| compound | space group | case | functional | remark | result | experimental value |
|---|---|---|---|---|---|---|
| platinum nickel silicide PtNi3Si4 | Cmc2_1 | -1.6% uniaxial strain along [010] | WC | - | DOS near E_F (about ±0.4 eV) 0.273 states/eV per atom; ΔE vs. the undeformed cell 1.657 meV atom⁻¹; uniaxial stress (tension positive) -2.732 GPa | - |
| palladium nickel silicide PdNiSi2 | Pmm2 | -2.25% uniaxial strain along [001], other dimensions held | r2SCAN | - | DOS near E_F (about ±0.4 eV) 0.249 states/eV per atom | - |
| tungsten molybdenum iridium oxide WMoIrO9 | P4mm | - | PBE | - | DOS near E_F (about ±0.4 eV) 0.316 states/eV per atom | - |
| Mo3Si5C8 | P3m1 | - | rSCAN | - | DOS near E_F (about ±0.4 eV) 0.380 states/eV per atom | - |
| MoFe2Al intermetallic | I4/mmm | +2.25% biaxial strain in the (001) plane | LDA | - | DOS near E_F (about ±0.4 eV) 0.777 states/eV per atom; largest local magnetic moment (spin contribution) 0.902 Bohr magnetons | - |
| VNb3C3Si | P3m1 | -1% uniaxial strain along [1-100] | r2SCAN | - | DOS near E_F (about ±0.4 eV) 0.476 states/eV per atom; ΔE vs. the undeformed cell 1.052 meV atom⁻¹; uniaxial stress (tension positive) -2.834 GPa | - |
| titanium molybdenum nitride TiMoN | Fdd2 | - | PBEsol | - | DOS near E_F (about ±0.4 eV) 0.718 states/eV per atom; energy relative to the Imma ordering -0.892 meV atom⁻¹ | - |
| zinc carbide ZnC12 | P6/mmm | on the lattice of LiC12 | rev-vdW-DF2 | - | DOS near E_F (about ±0.4 eV) 0.164 states/eV per atom | - |
| RhCu intermetallic | P-6m2 | - | r2SCAN | - | DOS near E_F (about ±0.4 eV) 1.001 states/eV per atom; spin polarization near the Fermi level -39.12 %; largest local magnetic moment (spin contribution) 0.633 Bohr magnetons | - |
| Mn2CuAuIn8 intermetallic | P422 | +2% uniaxial strain along [110], other dimensions held | PBE | - | DOS near E_F (about ±0.4 eV) 0.553 states/eV per atom; spin polarization near the Fermi level 1.64 %; largest local magnetic moment (spin contribution) 3.438 Bohr magnetons; ΔE vs. the undeformed cell 2.120 meV atom⁻¹; uniaxial stress (tension positive) 1.681 GPa | - |
| zirconium titanium molybdenum selenide Zr2TiMoSe8 | P2/m | - | SCAN | doubtful: the average over energy may be far from the value at the Fermi level itself, and can even change the other way | DOS near E_F (about ±0.4 eV) 0.419 states/eV per atom | - |
| WTi3O8 | P2/m | at 5 GPa | LDA (VWN) | - | DOS near E_F (about ±0.4 eV) 0.385 states/eV per atom | - |
| copper oxide Cu4O3 | I4_1/amd | +3.6% biaxial strain in the (001) plane | LDA | - | DOS near E_F (about ±0.4 eV) 0.472 states/eV per atom; spin polarization near the Fermi level 2.01 %; largest local magnetic moment (spin contribution) 0.139 Bohr magnetons; ΔE vs. the undeformed cell 8.905 meV atom⁻¹; average in-plane stress (tensile positive) 4.115 GPa | unstrained Cu4O3 (I41/amd): ordered moment 0.46 μB (single crystal, for Cu, single-crystal neutron diffraction) |
| Sn2S3Te | P3m1 | - | PBE+D3(BJ) | - | DOS near E_F (about ±0.4 eV) 0.267 states/eV per atom | - |
| titanium ruthenium nickel silicide TiRuNi2Si8 | Cmmm | at 16 GPa | revPBE | - | DOS near E_F (about ±0.4 eV) 0.278 states/eV per atom | - |
| TaAl5 intermetallic | R-3c | +2.25% uniaxial strain along [0001], other dimensions held | PBE | - | DOS near E_F (about ±0.4 eV) 0.301 states/eV per atom; uniaxial stress (tension positive) 5.421 GPa | - |
| MnCoPt intermetallic | I4mm | +1.5% biaxial strain in the (100) plane | PBEsol | - | DOS near E_F (about ±0.4 eV) 1.182 states/eV per atom; largest local magnetic moment (spin contribution) 2.884 Bohr magnetons; ΔE vs. the undeformed cell 0.054 meV atom⁻¹; average in-plane stress (tensile positive) 0.627 GPa | - |
| In3NAsSb | P3m1 | -0.8% biaxial strain in the (0001) plane | PBEsol | - | DOS near E_F (about ±0.4 eV) 0.162 states/eV per atom; ΔE vs. the undeformed cell 1.016 meV atom⁻¹; average in-plane stress (tensile positive) -0.816 GPa | - |
| Mn | I4/mmm | - | PBEsol | - | DOS near E_F (about ±0.4 eV) 1.305 states/eV per atom; largest local magnetic moment (spin contribution) 1.199 Bohr magnetons | Mn (I-43m): ordered moment 0.6 μB (for Mn) |
| MoHfCN | Pm | +0.5% biaxial strain in the (001) plane | PBEsol | - | DOS near E_F (about ±0.4 eV) 0.350 states/eV per atom; ΔE vs. the undeformed cell 0.875 meV atom⁻¹; average in-plane stress (tensile positive) 2.455 GPa | - |
| titanium silicide Ti3Si | P4_2/n | - | BLYP | - | DOS near E_F (about ±0.4 eV) 1.222 states/eV per atom | - |
| hafnium zirconium silicide HfZrSi4 | Pmma | -0.5% biaxial strain in the (010) plane | PBEsol | - | DOS near E_F (about ±0.4 eV) 0.249 states/eV per atom | - |
| W4SeTe7 | Pm | +3.38% shear strain between [001] and [010] | LDA | - | DOS near E_F (about ±0.4 eV) 0.296 states/eV per atom | - |
| W2MoNbS4Se4 | P-6m2 | - | PBE+D3(BJ) | - | DOS near E_F (about ±0.4 eV) 0.228 states/eV per atom | - |